compound & symmetry & theory & remark & result & measured \\
\hline
orthorhombic LiNdTi2O6 & Pmc21 & r²SCAN+rVV10 & - & volumetric mass density 5.11 g/cm3; energy above the convex hull of competing phases 11 meV atom⁻¹ & - \\
hexagonal HfTa2 & P63/mmc & r2SCAN & - & elastic shear modulus 31 GPa; E-modulus 87 GPa & - \\
cubic BaSnO3 & Pm-3m & r2SCAN & - & electronic contribution to the dielectric constant 4.35; minimum optical vibrational frequency 132 cm^-1; highest optical phonon frequency for q → 0 including the nonanalytic term 710 cm^-1 & electronic permittivity 4.3 (cubic perovskite, single crystal, 300 K, spectroscopic ellipsometry) \\
tetragonal BeCdGe2As4 & I-42m & Boltzmann equation in r²SCAN+rVV10 & without scattering by electrons & ratio of the largest to the smallest principal lattice thermal conductivity at 300 K in r2SCAN with van der Waals interactions 1.39; vdW-corrected r2SCAN phonon thermal conductivity κph in the direction of poorest heat conduction at 300 K 12.64 W/mK; average κL at 300 K (BTE, r2SCAN) 15.91 W/mK & - \\
monoclinic CuMg2InSe4 & Cm & r²SCAN+rVV10 & - & volume per atom 25.1 Å³ per atom & - \\
rhombohedral La3Rh7Pd2 & R-3m & r2SCAN & - & elastic shear modulus 47 GPa; E-modulus 128 GPa & - \\
monoclinic Sr(IO3)2·H2O & P21/c & r²SCAN0 & without LO-TO splitting & maximum zone-center phonon frequency (no LO-TO splitting) 3787 cm^-1 & - \\
monoclinic ordered ZnTe0.5S0.5 & Cm & HSE06 & - & theoretical lowest direct bandgap 2.11 eV & - \\
m-ZrO2 & - & r2SCAN & - & optical dielectric constant calculated with r2SCAN 4.85 & ZrO2 (phase not stated): electronic permittivity 4.8 (refractive index squared) \\
cubic GeF4 & I-43m & r²SCAN+rVV10 & - & bulk modulus B 14 GPa & - \\
tetragonal LaBiSb & P4/nmm & r²SCAN+rVV10 & - & volume per atom 31.6 Å³ per atom & - \\
Cu5S4 & I-42m & r²SCAN+rVV10 & - & bulk modulus B 94 GPa & - \\